Bi2KLiMg2 (space group P4mm) | PET-OMat-S (machine-learned potential) | elastic tensor component C44: 2.51 GPa | Poisson's ratio (Voigt–Reuss–Hill average): 0.306
MgV4GaC2 (space group P-6m2) | PET-OMAD-S (machine-learned potential) | elastic tensor component C44: 88.20 GPa | Poisson's ratio (Voigt–Reuss–Hill average): 0.237 | longitudinal wave speed cL in a polycrystal: 6.821 km/s | polycrystalline shear wave velocity: 4.004 km/s | θD from elastic constants: 574.0 K
AuCuIn2Te4 (space group I-4) | BEEF-vdW | elastic tensor component C44: 20.98 GPa | Poisson's ratio (Voigt–Reuss–Hill average): 0.324 | longitudinal wave speed cL in a polycrystal: 3.075 km/s | polycrystalline shear wave velocity: 1.568 km/s | θD from elastic constants: 161.9 K
Rb2CaCl2I2 (space group I4/mmm) | MACE-MPA-0 (machine-learned potential) | elastic tensor component C44: 6.19 GPa | Poisson's ratio (Voigt–Reuss–Hill average): 0.264 | longitudinal wave speed cL in a polycrystal: 2.902 km/s | polycrystalline shear wave velocity: 1.644 km/s | θD from elastic constants: 159.9 K
Al5As2BiP2 (space group R3m) | PET-OMat-S (machine-learned potential) | elastic tensor component C44: 32.42 GPa | Poisson's ratio (Voigt–Reuss–Hill average): 0.270 | longitudinal wave speed cL in a polycrystal: 5.326 km/s | polycrystalline shear wave velocity: 2.988 km/s | θD from elastic constants: 343.1 K
Br6CaIn2Pb (space group R3) | SevenNet-0 (machine-learned potential) | elastic tensor component C44: 6.86 GPa | Poisson's ratio (Voigt–Reuss–Hill average): 0.392 | longitudinal wave speed cL in a polycrystal: 2.623 km/s | polycrystalline shear wave velocity: 1.108 km/s | θD from elastic constants: 111.3 K
ScYInGa (space group P4mm) | MACE-MPA-0 (machine-learned potential) | elastic tensor component C44: 33.70 GPa | Poisson's ratio (Voigt–Reuss–Hill average): 0.374 | longitudinal wave speed cL in a polycrystal: 3.797 km/s | polycrystalline shear wave velocity: 1.705 km/s | θD from elastic constants: 201.0 K
AlGa5N6 (space group R3) | GFN1-xTB (tight binding) | elastic tensor component C44: 41.61 GPa | Poisson's ratio (Voigt–Reuss–Hill average): 0.274 | empirical Vickers hardness estimate: 7.847 GPa | longitudinal wave speed cL in a polycrystal: 5.805 km/s | polycrystalline shear wave velocity: 3.240 km/s | θD from elastic constants: 458.5 K
NaLaTi2O6 (space group R3) | HSE12s (remark: doubtful) | elastic tensor component C44: -42.62 GPa
Fe7Ga (space group I4/mmm) | HSE06 | elastic tensor component C44: 74.32 GPa | maximum local spin moment: 3.110 Bohr magnetons
2H-SeZn, under 3 GPa | PET-OMAD-S (machine-learned potential) | elastic tensor component C44: 22.55 GPa | Poisson's ratio (Voigt–Reuss–Hill average): 0.336 | longitudinal wave speed cL in a polycrystal: 4.451 km/s | polycrystalline shear wave velocity: 2.211 km/s | θD from elastic constants: 265.9 K [experimental value: SeZn (F-43m) at ambient pressure: longitudinal speed of sound = 4.27 km/s (298 K), transverse speed of sound = 2.46 km/s, Debye temperature = 273 K (from elastic constants, from measured elastic constants); SeZn (sphalerite, F-43m) at ambient pressure: Poisson's ratio = 0.28 (CVD material)]
Hg2Se2TeZn (space group I-4m2) | PET-OMat-S (machine-learned potential) | elastic tensor component C44: 21.19 GPa | Poisson's ratio (Voigt–Reuss–Hill average): 0.332 | longitudinal wave speed cL in a polycrystal: 3.036 km/s | polycrystalline shear wave velocity: 1.523 km/s | θD from elastic constants: 163.4 K